Computed values

Experiment gives unstrained Sr2Mn3As2O2 (I4/mmm) an ordered moment of 3.5 μB (for Mn, 4 K, neutron powder diffraction). We ran vdW-DF on Sr$_2$Mn$_3$As$_2$O$_2$ (I$\bar{4}$m2, No. 119) (same cell size and shape as Ba$_2$Mn$_3$As$_2$O$_2$) and found that its electronic density of states near the Fermi level (within about 0.2 eV) is 0.379 states/eV per atom, its spin polarisation in the vicinity of the Fermi level is -39.73 % and its highest spin magnetic moment among all atomic sites is 4.169 μB.
When CaLa$_2$Zn (P4/mmm, No. 123) ((100) plane strained biaxially by -1.6%) is calculated with DFT (PBEsol), the electronic density of states near the Fermi level (within about 0.2 eV) is 1.087 states/eV per atom, the energy relative to the unstrained structure is 1.656 meV/atom and the mean in-plane stress σ$_∥$ (positive = tensile) is -0.595 GPa.
We ran HSE06 hybrid DFT on A15 Ta$_3$Au (Pm$\bar{3}$n, No. 223) (+0.5% uniaxial strain parallel to [001]) and found that its electronic density of states near the Fermi level (within about 0.2 eV) is 1.087 states/eV per atom, its energy relative to the unstrained structure is 0.478 meV/atom and its uniaxial stress (tension positive) is 1.824 GPa.
We ran DFT-LDA on CoAlSi (P2$_1$/m, No. 11) (at 9 GPa) and found that its electronic density of states near the Fermi level (within about 0.2 eV) is 0.465 states/eV per atom.
We ran vdW-DF-cx on Pd3Zn (Pmmm) (on the lattice of Rh3Zn) (remark: doubtful: the average over energy may be far from the value at the Fermi level itself, and can even change the other way) and found that its electronic density of states near the Fermi level (within about 0.2 eV) is 0.809 states/eV per atom.
We ran WC on Ta$_2$Mo$_2$CN (Pm, No. 6) and found that its electronic density of states near the Fermi level (within about 0.2 eV) is 0.417 states/eV per atom.
We ran rev-vdW-DF2 on Pd$_4$AuCu (P4/mmm, No. 123) and found that its electronic density of states near the Fermi level (within about 0.2 eV) is 1.341 states/eV per atom.
When La3Ge (Pm-3m) is calculated with WC, the electronic density of states near the Fermi level (within about 0.2 eV) is 1.220 states/eV per atom.
We ran r2SCAN meta-GGA on SrRuIrAs$_2$ (I$\bar{4}$m2, No. 119) and found that its electronic density of states near the Fermi level (within about 0.2 eV) is 0.344 states/eV per atom, its direction-averaged Drude plasma frequency is 3.453 eV, its free-carrier plasma energy in the ab plane is 3.796 eV, its free-carrier plasma energy in the c direction is 2.635 eV, its ⟨ρλ⟩ (orientational average) is 22.03 10⁻¹⁶ Ω m² and its bulk resistivity × MFP, basal plane is 19.29 10⁻¹⁶ Ω m².
We ran r2SCAN+SOC on BaPdHgGa (R3m, No. 160) and found that its electronic density of states near the Fermi level (within about 0.2 eV) is 0.523 states/eV per atom and its average Fermi velocity is 5.359 10⁵ m/s.
When ZrTaAlC (P$\bar{6}$m2, No. 187) is calculated with HSE06 hybrid DFT, the electronic density of states near the Fermi level (within about 0.2 eV) is 0.297 states/eV per atom.
When Pt$_3$Au$_2$Cu (P$\bar{3}$m1, No. 164) is calculated with r2SCAN meta-GGA, the electronic density of states near the Fermi level (within about 0.2 eV) is 0.495 states/eV per atom.